Simulation summary

1. Co9ZnGe2 (space group P6_3/mmc): DFT (r2SCAN) highest magnetic moment on any atom 1.84 Bohr magnetons, saturation magnetization 1.24 T, unsigned degree of spin polarisation at EF 31 %, energy gain of the FM state over the most stable alternative spin configuration 34 meV per magnetic atom
2. FeTh8Ru7Te8 (space group F-43m): r2SCAN+rVV10 highest magnetic moment on any atom 0.64 Bohr magnetons
3. NdCrB4 (space group Pbam): DFT (r2SCAN) (remark: 4f moments left out) highest magnetic moment on any atom 1.85 Bohr magnetons, saturation magnetization 0.00 T, unsigned degree of spin polarisation at EF 0.00 %, energy gain of the FM state over the most stable alternative spin configuration -263.4 meV per magnetic atom
4. FeGe16Si6O44(PO4) (space group P1): DFT (r2SCAN) (remark: the magnetic order is undecided) highest magnetic moment on any atom 3.73 Bohr magnetons, saturation magnetization 0.06 T, energy gain of the FM state over the most stable alternative spin configuration 0.0 meV per magnetic atom
5. SnV(BO3)2 (space group R-3): DFT (r2SCAN) highest magnetic moment on any atom 2.28 Bohr magnetons, saturation magnetization 0.00 T, energy gain of the FM state over the most stable alternative spin configuration -3 meV per magnetic atom
6. PaMnSi (space group Pnma): DFT (r2SCAN) highest magnetic moment on any atom 3.07 Bohr magnetons, saturation magnetization 0.00 T, unsigned degree of spin polarisation at EF 0.00 %, energy gain of the FM state over the most stable alternative spin configuration -5.6 meV per magnetic atom
7. Ag8BeAl7O16 (space group R-3m): DFT (r2SCAN) (remark: the magnetic order is undecided) highest magnetic moment on any atom 0.07 Bohr magnetons, saturation magnetization 0.03 T, unsigned degree of spin polarisation at EF 49 %, energy gain of the FM state over the most stable alternative spin configuration 2 meV per magnetic atom
8. Fe4BeAs2 (space group I4/mcm): DFT (r2SCAN) highest magnetic moment on any atom 2.56 Bohr magnetons, saturation magnetization 1.27 T, unsigned degree of spin polarisation at EF 48 %, energy gain of the FM state over the most stable alternative spin configuration 24 meV per magnetic atom
9. CoNi3 (space group Cmmm): DFT (r2SCAN) highest magnetic moment on any atom 1.98 Bohr magnetons, saturation magnetization 1.12 T, unsigned degree of spin polarisation at EF 72 %, energy gain of the FM state over the most stable alternative spin configuration 82 meV per magnetic atom; vs measured: Co0.25Ni0.75 (alloy, Fm-3m): saturation moment per atom = 0.89 μB; CoNi3 (alloy, Fm-3m): ordered moment = 1.9 μB (for Co, neutron diffuse scattering)
10. Fe2Pt (space group P4/mmm): DFT (r2SCAN) highest magnetic moment on any atom 3.21 Bohr magnetons, saturation magnetization 1.86 T, unsigned degree of spin polarisation at EF 64 %, energy gain of the FM state over the most stable alternative spin configuration 8 meV per magnetic atom
11. Y2AlC (space group P6_3/mmc): DFT (r2SCAN) (remark: the magnetic order is undecided) highest magnetic moment on any atom 0.06 Bohr magnetons, saturation magnetization 0.03 T, unsigned degree of spin polarisation at EF 68 %
12. Co7Al (space group Fm-3m): DFT (r2SCAN) highest magnetic moment on any atom 1.93 Bohr magnetons, saturation magnetization 1.53 T, unsigned degree of spin polarisation at EF 68 %, energy gain of the FM state over the most stable alternative spin configuration 138 meV per magnetic atom
13. InV2O5 (space group Cmcm): DFT (r2SCAN) (remark: the magnetic order is undecided) highest magnetic moment on any atom 1.14 Bohr magnetons, saturation magnetization 0.36 T, unsigned degree of spin polarisation at EF 100 %, energy gain of the FM state over the most stable alternative spin configuration 3 meV per magnetic atom
14. Mg8MnMo15O32 (space group P-1): r2SCAN+U highest magnetic moment on any atom 3.50 Bohr magnetons, saturation magnetization 0.00 T, energy gain of the FM state over the most stable alternative spin configuration -198 meV per magnetic atom
15. MoB2O4 (space group I-42d): r2SCAN+U highest magnetic moment on any atom 2.33 Bohr magnetons, saturation magnetization 0.22 T, energy gain of the FM state over the most stable alternative spin configuration -49 meV per magnetic atom
16. BaLaCuO2(BO3) (space group P4bm): DFT (r2SCAN) highest magnetic moment on any atom 0.51 Bohr magnetons, saturation magnetization 0.00 T